Calculated properties

- spinel magnesium manganite [I41/amd], element: Mn: harmonic phonons (r2SCAN+U, with PBE+U's Born charges) softest zone-centre optic mode frequency (r²SCAN+U, negative when imaginary) 134 1/cm, highest Γ-point phonon frequency without LO-TO splitting (r2SCAN+U) 673 1/cm, wavenumber of the softest cell-doubling mode from r²SCAN+U (negative when imaginary) 93 1/cm, lowest phonon frequency ω_min in r2SCAN+U (negative if imaginary, otherwise set to 0) 0 1/cm, maximum phonon frequency (r2SCAN+U) 723 1/cm, mean phonon wavenumber at the r²SCAN+U level 385 1/cm
- tetragonal MnB2O4 [I-4]: harmonic phonons (r2SCAN+U, with PBE+U's Born charges) softest zone-centre optic mode frequency (r²SCAN+U, negative when imaginary) 176 1/cm, highest Γ-point phonon frequency without LO-TO splitting (r2SCAN+U) 984 1/cm, wavenumber of the softest cell-doubling mode from r²SCAN+U (negative when imaginary) 69 1/cm, lowest phonon frequency ω_min in r2SCAN+U (negative if imaginary, otherwise set to 0) 0 1/cm, maximum phonon frequency (r2SCAN+U) 1157 1/cm, mean phonon wavenumber at the r²SCAN+U level 591 1/cm
- rhombohedral silver metavanadate [R-3]: r2SCAN+U, harmonic softest zone-centre optic mode frequency (r²SCAN+U, negative when imaginary) 95 1/cm, highest Γ-point phonon frequency without LO-TO splitting (r2SCAN+U) 796 1/cm, wavenumber of the softest cell-doubling mode from r²SCAN+U (negative when imaginary) 47 1/cm, lowest phonon frequency ω_min in r2SCAN+U (negative if imaginary, otherwise set to 0) 0 1/cm, maximum phonon frequency (r2SCAN+U) 808 1/cm, mean phonon wavenumber at the r²SCAN+U level 340 1/cm [experiment: AgVO3 (C2/c): highest zone-centre phonon 930 cm⁻¹ (powder, ATR-FTIR)]
- rhombohedral CeMgF6 [R-3]: r2SCAN+U, harmonic softest zone-centre optic mode frequency (r²SCAN+U, negative when imaginary) 91 1/cm, highest Γ-point phonon frequency without LO-TO splitting (r2SCAN+U) 571 1/cm, wavenumber of the softest cell-doubling mode from r²SCAN+U (negative when imaginary) 45 1/cm, lowest phonon frequency ω_min in r2SCAN+U (negative if imaginary, otherwise set to 0) 0 1/cm, maximum phonon frequency (r2SCAN+U) 595 1/cm, mean phonon wavenumber at the r²SCAN+U level 255 1/cm